First-principles data

According to SevenNet-l3i5 (machine-learned potential), hexagonal RuMo in P-6m2, no. 187 has an atomic volume of 14.9 Å^3/atom.

At the PBE level, rhombohedral FeBiO3 shows an atomic volume of 12.8 Å^3/atom. As measured, it has a volume of 12.47 Å³/atom (295 K, diffraction).

At the MACE-MPA-0 (machine-learned potential) level, trigonal ordered Sn0.25Ge0.75 in P3m1, no. 156 (-0.5% strain applied along the [0001] axis) shows an atomic volume of 26.2 Å^3/atom.

According to PBE, orthorhombic ordered Zr0.5Ti0.5Si in Pmn21, no. 31 (under biaxial strain of -1.5% in the (001) plane) has an atomic volume of 16.0 Å^3/atom.

According to PBEsol, wurtzite ZnSe in P63mc, no. 186 (under biaxial strain of +3% in the (0001) plane) has an atomic volume of 23.4 Å^3/atom. As measured, unstrained ZnSe (P63mc) has a volume of 22.39 Å³/atom (diffraction).

At the PBEsol level, rhombohedral HfAl2PbO6 in R32, no. 155 shows an atomic volume of 10.4 Å^3/atom.

At the PET-OMAD-S (machine-learned potential) level, rhombohedral GaAuSTe in R3m, no. 160 shows an atomic volume of 25.2 Å^3/atom.

According to PBEsol, cubic Li3Sb (under biaxial strain of +2.4% in the (111) plane) has an atomic volume of 18.1 Å^3/atom. In experiments on unstrained Li3Sb (Fm-3m), the volume is 17.75 Å³/atom (diffraction).

According to PBEsol, Li2Si in R-3m (-1% uniaxial strain along [0001]) has an atomic volume of 16.5 Å^3/atom.

According to MACE-MPA-0 (machine-learned potential), orthorhombic HgPbSSe in Pmm2, no. 25 has an atomic volume of 28.0 Å^3/atom.

According to PBEsol, tetragonal MnCsP in P4/nmm, no. 129 (opposite spins on successive (001) layers) has an atomic volume of 29.3 Å^3/atom. When MnCsP (P4/nmm) is measured, the volume is 26.67 Å³/atom (diffraction).

At the LDA level, trigonal Sn2GeTe3 in P-3m1, no. 164 (-1.2% strain applied along the [1-100] axis) shows an atomic volume of 28.2 Å^3/atom.

According to r²SCAN, orthorhombic WSi3O8 in Cmmm, no. 65 has an atomic volume of 8.7 Å^3/atom.

At the AM05 level, cubic Rb in Im-3m, no. 229 shows an atomic volume of 91.4 Å^3/atom. In the lab, Rb (Im-3m) shows a volume of 88.23 Å³/atom (77 K, diffraction).

According to PET-OMat-S (machine-learned potential), tetragonal Cr2ZrHf2N5 in I4/mmm, no. 139 has an atomic volume of 10.9 Å^3/atom.

At the PBEsol level, tetragonal ordered CdSe0.5Te0.5 in P-4m2, no. 115 shows an atomic volume of 31.2 Å^3/atom.